Calculated properties

- BiSbSeTe₂ (space group R3m, no. 160): PBE+D3 volume 32 A^3/atom
- zirconium carbide ZrC (space group P6₃/mmc, no. 194), at a pressure of 5 GPa: PET-OMat-S (machine-learned potential) volume 13 A^3/atom [measured: ZrC (Fm-3m) at ambient pressure: volume 12.98 Å³/atom (298 K, diffraction)]
- Ag2Cu3NiSn2 (space group Pm): DFT (PBE) volume 16 A^3/atom
- Na2VSiO5 (space group P4/nmm): PBE+U volume 12 A^3/atom
- CuIr2P2I2 (space group F-43m): DFT (PBE) volume 23 A^3/atom
- Tl₄Ga₄SSe₇ (space group Pm, no. 6), (001) plane strained biaxially by +1%: PET-OMat-S+D3(BJ) (machine-learned potential) volume 27 A^3/atom
- Pt2Pd4GeSi2 (space group Amm2): SevenNet-l3i5 (machine-learned potential) volume 15 A^3/atom
- titanium sulfide TiS (space group P6₃/mmc, no. 194), +0.5% axial strain in the [0001] direction: DFT-LDA volume 14 A^3/atom [measured: unstrained TiS (P63/mmc): volume 15.18 Å³/atom (diffraction)]